Computed values

Formula & Space group & System & Method & Remark & Mean atomic volume [Å3/atom] & lab value \\
\hline
Ca2Zr2Se3Te3 & Amm2, #38 & - & PET-OMat-S (machine-learned potential) & - & 32.6 & - \\
Li3Ni2SbO6 & C2/m, #12 & - & DFT-LDA & - & 8.9 & volume 9.40 Å³/atom (298 K, diffraction) \\
ZrPt6Si6 & P6/mmm, #191 & at 10 GPa & DFT (PBEsol) & - & 14.7 & - \\
CeN2 & Fm-3m, #225 & at 6 GPa & DFT (PBEsol) & - & 13.1 & - \\
Mn3ZnN & Pm-3m, #221 & - & PET-OMat-S (machine-learned potential) & - & 11.0 & volume 11.88 Å³/atom (diffraction) \\
SnPb2SeTe2 & P-3m1, #164 & - & r2SCAN meta-GGA & - & 32.2 & - \\
Hf3GeO8 & P-4m2, #115 & at 12 GPa & PET-OMat-S (machine-learned potential) & - & 10.4 & - \\
cubic BaSnO3 & - & -1% uniaxial strain along [001] & PET-OMat-S (machine-learned potential) & - & 14.6 & unstrained BaSnO3 (Pm-3m): volume 13.87 Å³/atom (diffraction) \\
Ag & Fm-3m & - & PET-OMAD-S (machine-learned potential) & - & 16.6 & volume 17.05 Å³/atom (293 K, diffraction) \\
Sb2RuFeO6 & Pmm2, #25 & - & DFT (PBE) & doubtful & 13.7 & - \\
NaBaTiBiO6 & F-43m, #216 & - & r2SCAN meta-GGA & - & 13.3 & - \\
WC-type NbN & P-6m2 & -3.6% biaxial strain in the (10-10) plane & DFT-LDA & - & 10.0 & unstrained NbN (P-6m2): volume 10.44 Å³/atom (diffraction) \\
SnPbSe2 & P4/nmm, #129 & - & r2SCAN meta-GGA & - & 28.2 & - \\
BiAlSe3 & R-3c, #167 & - & DFT (PBEsol) & - & 23.1 & - \\
WPt & P4/mmm, #123 & -1.5% uniaxial strain along [110] & optB88-vdW & - & 15.6 & - \\
Li2AsPS6 & Cm, #8 & - & r2SCAN meta-GGA & - & 21.5 & - \\